At the r2SCAN+rVV10 level, CsCu2NbSe2S2 [#9] shows a mean atomic volume of 25.8 Å³/atom.
At the HSEsol level, ordered TlMg3.5Hg3.5Cd8S16 [#111] shows a mean atomic volume of 24.6 Å³/atom.
According to r2SCAN+rVV10, Mg12Sb3AsN4 [#123] has a mean atomic volume of 15.9 Å³/atom.
According to r2SCAN meta-GGA, Y5GaSiS3 [#8] has a mean atomic volume of 22.9 Å³/atom.
According to r2SCAN+rVV10, CsGaSb4Si2Se12 [Cc] has a mean atomic volume of 29.4 Å³/atom.
At the r2SCAN+rVV10 level, Ba3SrTe2Se2 [R-3m] shows a mean atomic volume of 38.0 Å³/atom.
At the r2SCAN+rVV10 level, K2Ba3F8 [#164] shows a mean atomic volume of 20.4 Å³/atom.
According to r2SCAN meta-GGA, Mn3V3O8 [#1] has a mean atomic volume of 10.9 Å³/atom.
According to optB86b-vdW, příbramite (CuSbSe2) [#62] has a mean atomic volume of 23.2 Å³/atom.
Experimentally, ZnO (P63mc) has a volume of 11.90 Å³/atom (298 K, diffraction). According to HSE06 hybrid DFT, ZnO [I4/m] has a mean atomic volume of 14.2 Å³/atom.
As measured, NiV2O6 (P-1) has a volume of 10.88 Å³/atom (diffraction). At the r2SCAN meta-GGA level, NiV2O6 [#2] shows a mean atomic volume of 10.7 Å³/atom.
At the HSE06 hybrid DFT level, TiVO3(PO4) [#85] shows a mean atomic volume of 13.6 Å³/atom.
At the r2SCAN meta-GGA level, CsSc2S3 [#164] shows a mean atomic volume of 22.9 Å³/atom.
According to r2SCAN meta-GGA, Sc3GeTe [#129] has a mean atomic volume of 22.5 Å³/atom.
According to r2SCAN meta-GGA, Y3CBi [Cmmm] has a mean atomic volume of 24.3 Å³/atom.
According to r2SCAN meta-GGA, SrY2PO2N3 [Fmm2] has a mean atomic volume of 12.5 Å³/atom.
At the r2SCAN meta-GGA level, K2PtC2 [P-3m1] shows a mean atomic volume of 23.7 Å³/atom.
At the HSE06 hybrid DFT level, Ca6GeO8 [#225] shows a mean atomic volume of 13.8 Å³/atom.
According to r2SCAN meta-GGA, CrMn5RhIr5Pd [I4mm] has a mean atomic volume of 13.8 Å³/atom.
According to r2SCAN+rVV10, Li2MgB4C4 [#15] has a mean atomic volume of 8.4 Å³/atom.
Experiment gives P2O5 (Pnma) a volume of 11.69 Å³/atom (diffraction). At the r2SCAN meta-GGA level, P2O5 [#92] shows a mean atomic volume of 10.0 Å³/atom.
In experiments on Ga2Se3 (Cc), the volume is 24.56 Å³/atom (diffraction). According to r2SCAN meta-GGA, Ga2Se3 [#169] has a mean atomic volume of 25.4 Å³/atom.
According to r2SCAN meta-GGA, K4Cu2Te2S [#15] has a mean atomic volume of 34.9 Å³/atom.
According to r2SCAN+U, Ni9O10 [#2] has a mean atomic volume of 9.4 Å³/atom.